1. Pd₅SiY in P4/mmm, tetragonal: DFT (r2SCAN) bulk modulus 154 GPa
2. AuLaSiZn₂ in Imm2, orthorhombic: DFT (r2SCAN) theoretical band gap 0.00 eV
3. SrPd2SbAs in P4/nmm: DFT (r2SCAN) quadrupole coupling size (Sb) 68.2 MHz, highest NQR line (Sb) 20.5 MHz, field gradient Vzz (As) -10.8 ×10²¹ V/m², field gradient's asymmetry (As) 0.00, quadrupole coupling size (As) 81.2 MHz, highest NQR line (As) 40.6 MHz
4. CdCsSe₃Sm in Cmcm, orthorhombic: r2SCAN+rVV10 shear modulus 17.2 GPa, Young's modulus 42.4 GPa, Poisson ratio 0.23, density 5.50 g/cm³, hydrostatic bulk modulus 24.8 GPa, universal anisotropy index 1.1 [observed: density = 5.529 g/cm³ (orthorhombic, 153 K, calculated from X-ray cell)]
5. CoNiPd in I4mm, tetragonal: DFT (r2SCAN) colour CIELAB (L*) 88, colour CIELAB (a*) -2, colour CIELAB (b*) 9, colour CIELAB (C*) 9
6. CoSiF₆·6H₂O in P1̄, triclinic: r2SCAN+U+rVV10 volume 8.7 Å³/atom [observed: CoSiH12O6F6 (R-3): volume = 9.44 Å³/atom (diffraction)]
7. CuFe₂Ni₆ in C2/m, monoclinic: DFT (r2SCAN) states at the Fermi level 0.69 per eV per atom
8. KO₁₂P₃V₂ in Cc, monoclinic: r2SCAN+U shifted to the HSE06 gap refractive index at 589 nm (nearly perpendicular to the bc plane) 1.96, refractive index at 589 nm (along b) 2.01, refractive index at 589 nm (at 8° from c) 2.05
9. C13H14AgClN2O4S2 in P-1: r2SCAN+rVV10 hole mass (at 11° from a) 4.7 m_e, hole mass (at 15° from the normal to the ab plane) 15 m_e
10. Ca6Ag5 in Immm: DFT (r2SCAN) reflectance (450 nm) 60 %, reflectance (550 nm) 67 %, reflectance (633 nm) 70 %, reflectance (650 nm) 71 %
11. Ag₂Br₈Ca₃ in C2/m, monoclinic: r2SCAN+rVV10 electron density of states mass 0.49 m_e, effective density of conduction states at 300 K 8.6e+18 per cm³, distance to the next conduction band 1.22 eV, hole mass 6.0 m_e, hole density of states mass 8.3 m_e, effective density of valence states at 300 K 6e+20 per cm³
12. ZnIn2Sn in P4/mmm: DFT (r2SCAN) states at the Fermi level 0.41 per eV per atom
13. O₂₀PaTh₉ in P1̄, triclinic: DFT (r2SCAN) volume 14.6 Å³/atom
14. CoCu₂GeSe₄ in Pmn2₁, orthorhombic: r2SCAN shifted to the HSE06 gap refractive index at long wavelengths 3.16, electronic permittivity 9.98, refractive index at 589 nm 3.44, birefringence at long wavelengths 0.184, birefringence at 589 nm 0.256, onset of direct absorption at 1 per μm 1.49 eV
15. MoP₂ in C2/m, monoclinic: DFT (r2SCAN) elastic constant (C11) 414 GPa, elastic constant (C12) 63.2 GPa, elastic constant (C13) 125 GPa, elastic constant (C22) 315 GPa, elastic constant (C23) 104 GPa, elastic constant (C33) 376 GPa
16. Cr₃GaMn₂S₈ in R3̄m, rhombohedral: DFT (r2SCAN) energy above hull 22 meV/atom, cohesive energy 4.14 eV/atom, density 3.77 g/cm³
17. Ag₃F₇Sn in Cm, monoclinic: DFT (r2SCAN) electron mass (at 3° from the normal to the bc plane) 0.42 m_e, electron mass (along b) 0.48 m_e, electron mass (at 3° from c) 0.50 m_e
18. CuRbS₄W in P2₁/m, monoclinic: r2SCAN+rVV10 electron effective mass 1.70 m_e
19. As₂CuPdSr in P4/nmm, tetragonal: DFT (r2SCAN) permittivity at 633 nm (ε1) -4.7, permittivity at 633 nm (ε2) 7.6
20. BaMg₃Zn₂ in C2/m, monoclinic: DFT (r2SCAN) mean Bader charge (Ba) 1.17 e, mean Bader charge (Mg) 1.10 e, mean Bader charge (Zn) -2.23 e
21. O₆PuTe₂ in P2₁/c, monoclinic: r2SCAN+U formation energy -1.97 eV/atom
22. C₃Cr₄Ni₃Zr₂ in C2/c, monoclinic: DFT (r2SCAN) electrons per atom (filled shells, C 2p) 3.2, band centre from the Fermi level (filled shells, C 2p) -4.41 eV
23. InSc₂Te₄ in Cmcm, orthorhombic: r2SCAN+rVV10 width of hyperbolic range 0.13 eV, mean interband ε2 from 800 to 2500 nm 6.4
24. C₁₀H₁₁ClO₂ in P1̄, triclinic: r2SCAN+rVV10 mean Bader charge (C) 0.19 e, mean Bader charge (H) 0.07 e, mean Bader charge (O) -1.18 e, mean Bader charge (Cl) -0.31 e